At the r²SCAN level, lead zirconium fluoride (PbZrF<sub>6</sub>) (Cmme) shows a formation enthalpy of -3.55 eV/atom.
According to r2SCAN+D4, C7H7ClO4 (P-1) (remark: doubtful: it includes the strain energy of another functional's geometry) has a formation enthalpy of -0.57 eV/atom.
According to HSE06, ScAuSn (P-62m) has a formation enthalpy of -0.67 eV/atom.
According to r²SCAN, ordered Zr<sub>0.5</sub>Ti<sub>0.5</sub>O<sub>2</sub> (Pmmm) has a formation enthalpy of -3.49 eV/atom. Measurements on ZrTiO4 (orthorhombic alpha-PbO2 type, disordered, Pbcn) find a formation enthalpy of -2015 kJ/mol, or -3.481 eV/atom (powder, 298 K, oxide-melt solution calorimetry with tabulated oxide enthalpies).
At the HSE06+D3(BJ) level, As<sub>2</sub>Te<sub>3</sub> (C2/m) (remark: doubtful: it includes the strain energy of another functional's geometry) shows a formation enthalpy of 0.04 eV/atom. As measured, As2Te3 (monoclinic, C2/m) has a formation enthalpy of -37.7 kJ/mol, or -0.0781 eV/atom (298.15 K).
According to HSE06, Ta<sub>4</sub>Nb<sub>5</sub> intermetallic (I4/mmm) has a formation enthalpy of 0.00 eV/atom.
At the PBEsol+D3(BJ) level, aluminum germanide (Al<sub>8</sub>Ge) (I4/mmm) shows a formation enthalpy of 0.02 eV/atom.
According to r²SCAN, Ni<sub>7</sub>PdIn<sub>4</sub> intermetallic (P-6m2) has a formation enthalpy of -0.05 eV/atom.